Computed values

cobalt (Co), (001) surface slab, about 14 Å thick, with Fe for the outermost Co | DFT (PBE) | D(E) averaged from about 0.2 eV below to about 0.2 eV above EF 1.159 states/eV per atom | degree of spin polarisation around EF -69.25 % | largest atomic spin magnetic moment 2.683 μ_B
α-silicon nitride | rev-vdW-DF2 (remark: doubtful: it includes the strain energy of another functional's geometry) | formation energy -1.23 eV/atom [measured: formation enthalpy -828.7 kJ/mol, or -1.227 eV/atom (powder, 298.15 K, fluorine combustion calorimetry)]